Crystal	Symmetry	System	Method	Remark	Result	expt.
Mg1 Mn4 O9	P4/n, #85	-	PBE+U	-	largest local magnetic moment (spin contribution) 3.790 μB	-
Cr2 Ga2 Sr1	F222, #22	-	PBE	-	cell length a 6.157 Å; b lattice parameter 10.77 Å; c 13.66 Å	-
Ir1 Pd3	P-6m2, #187	at p = 6 GPa	PBE	-	N(EF) 1.717 states/eV per atom	-
Pb2 Se3 Si2 Te3	Cm, #8	-	rVV10	-	theoretical band-gap energy 0.00 eV	-
Hf1 O6 Pb1 Sn1 Ti1	F-43m, #216	-	PET-MAD-S 1.6 (machine-learned potential)	-	cell volume per atom 13.0 Å³ per atom	-
Ru6Ge2Si	P-6	+0.5% biaxial strain in the (0001) plane	PET-OMAD-S (machine-learned potential)	-	cell volume per atom 13.8 Å³ per atom	-
Ge2 Mg1 Te5 Ti1	P3m1, #156	-	LDA	doubtful: it includes the strain energy of another functional's geometry	heat of formation -0.34 eV atom⁻¹	-
Nb1 Si2 Zr1	Pmmm, #47	at p = 5 GPa	PBEsol	-	cell length a 3.672 Å; b lattice parameter 3.791 Å; c 4.571 Å; theoretical density 6.272 g/cm^3; avg. NN distance rNN 2.639 Å; minimum distance from Zr to its nearest neighbors 2.639 Å	-
CaCu5-type LaCo5	-	-2% equibiaxial strain in (0001)	PBE	-	magnetic moment 1.13 μB/atom	unstrained LaCo5 (P6/mmm): saturation moment per atom 1.41 μB (4.2 K, magnetization)
Sr2MgWO6	I4/m	-	r2SCAN	-	static dielectric constant κ 21.0	-
Ag1 Al1 Co1 Ir1	F-43m, #216	in the IrCoNiAl lattice	r2SCAN	-	theoretical band-gap energy 0.00 eV	-
Mn1 S1	Fm-3m, #225	-	LDA	not the ground state	N(E) within ~0.2 eV of EF 0.587 states/eV per atom; mean carrier speed at the Fermi energy 6.022 10⁵ m/s; spin polarisation near the Fermi level -19.74 %; largest local magnetic moment (spin contribution) 4.105 μB	ordered moment 4.54 μB (for Mn, at 4.2 K, by neutron diffraction)
MnFePt6	Fm-3m	on the lattice of MnFeNi6	PBE	-	spin polarisation near the Fermi level -5.35 %; G_Hill 263.7 GPa; Young's modulus (Voigt–Reuss–Hill average) 711.8 GPa; elastic tensor component C11 1007 GPa; elastic tensor component C12 679.6 GPa; elastic tensor component C44 363.4 GPa	-
Ag1 B1 Sn1	P6_3/mmc, #194	-	PET-OMAD-S (machine-learned potential)	without LO-TO splitting	highest optical phonon frequency at Γ 566 1/cm	-
Li2 Mg1 Mn3 O8	R-3m, #166	-	PW91	-	largest local magnetic moment (spin contribution) 2.771 μB	Li2 Mg1 Mn3 O8 (cation-ordered cubic spinel, P4332): ordered moment 3 μB (powder, for Mn, 1.8 K, SQUID magnetisation isotherm up to 7 T)
TaWSi4	C2/m	+3% uniaxial strain along [100]	PBEsol	-	N(E) within ~0.2 eV of EF 0.255 states/eV per atom	-
Ba1 Ni2 O8 Sb2	R3, #146	-	PW91	-	theoretical lowest direct bandgap 0.560 eV	-
B2 Ga1 N2 P1	P3m1, #156	-	GW (G0W0 from PBE)	-	theoretical band-gap energy 1.86 eV	-
Mg2 Se1 Te3 Zn2	Pm, #6	(001) plane strained biaxially by +3%, remaining dimensions unchanged	PBEsol	-	electron effective mass 0.10 mₑ	-
As1 B3 Ga3 N5	P3m1, #156	-	r2SCAN	-	N(E) within ~0.4 eV of EF 0.099 states/eV per atom	-
Mn1 O4 Ti1	Cmmm, #65	-	PBE	-	theoretical density 4.597 g/cm^3; avg. NN distance rNN 1.915 Å; cell length a 6.386 Å; c 2.926 Å; mean distance between the titanium site and the 6 closest atoms 1.962 Å	-
Co1 Gd2 Ni2 Si6	P2/m, #10	-	PBE+U	-	magnetic moment 0.00 μB/atom	-
MnFe2	C2/m	+2.4% uniaxial strain along [001]	WC	-	N(E) within ~0.4 eV of EF 1.131 states/eV per atom; largest local magnetic moment (spin contribution) 1.522 μB	-
Al1 B3 N4	Imm2, #44	at p = 1 GPa	PBE+D3(BJ)	-	largest B–ligand distance in the first coordination shell 1.567 Å; volumetric strain -3.131 %	-